## BaS3 (Aea2)
HISS+SOC results
theoretical smallest direct gap: 2.652 eV
lab value: BaS3 (P-421m): optical gap 2.6 eV (give or take 0.1, at room temperature, from a Tauc plot of transmittance, on a polycrystalline film)

## Mo3VS6Se2 (Pm)
HSE06+D3(BJ) results
density of states within about 0.4 eV of the Fermi level: 0.210 states/eV per atom

## HfPdCuIn (F-43m), (110) surface, 9.1 Å film
TM results
density of states within about 0.2 eV of the Fermi level: 0.594 states/eV per atom

## Al5P2As2Sb (R3m), (11-20) slab, 8.0 Å film
HSE06 hybrid DFT results
ionization potential: 5.59 eV

## Ti5Te4 (I4/m), Co-for-Ti substitution (12-fold site), 20% Co
DFT (PBEsol) results
lattice constant a: 9.724 Å
lattice constant c: 3.847 Å
mean distance from the doped site to its 12 nearest neighbours: 2.779 Å
change in volume per atom: -2.142 %

## MoGeSi (P4/nmm), (100) surface, 3.4 Å film
r2SCAN+SOC results
electron affinity: 4.13 eV

## La2Ni3IrGe4 (Cmm2), In-for-Ge substitution (next to 2 Ir and 2 Ni), 1 in 12
r2SCAN+SOC results
density of states within about 0.4 eV of the Fermi level: 0.650 states/eV per atom

## cubic BAs (F-43m)
GFN1-xTB (tight binding) results
volume: 13.1 Å³ per atom
lab value: volume 13.63 Å³/atom (diffraction)